Calculated properties

Calculations on Ba2ScNbO6 [P4/mmm] (P4/mmm order with 33% unlike pairs) with CHGNet 0.3.0 (machine-learned potential) yield a volume of 14.5 Å³/atom.
With GGA-PBE, we obtain for SrPbSn2O6 [Pmm2, No. 25] a mean electron effective mass of 0.23 m_e.
In the lab, Si3N4 (P63/m) shows a volume of 10.39 Å³/atom (150 K, diffraction). Calculations on γ-trisilicon tetranitride [Fd-3m, No. 227] with GGA-PBE yield a volume of 8.5 Å³/atom.
Calculations on ScYN2 [P4/mmm] with GGA-PBEsol (remark: without LO-TO splitting) yield a highest zone-center phonon frequency of 525 cm-1.
With PBE+U, we obtain for K2AgFeF6 [I4/mmm, No. 139] a formation energy of -2.58 eV/atom.
Calculations on GeSi2O6 [C222] (+1% uniaxial strain along [001], other dimensions held) with r²SCAN yield a calculated band gap of 5.28 eV.
With revPBE, we obtain for ZrHfCN [Cm, No. 8] ((010)-plane biaxial strain: +1%) a density of states within about 0.2 eV of the Fermi level of 0.249 states/eV per atom, an energy relative to the unstrained cell of 4.009 meV/atom and a mean in-plane stress, positive in tension of 5.018 GPa.
With HSE, we obtain for a freestanding sheet of lutetium tritelluride a calculated band gap of 0.00 eV.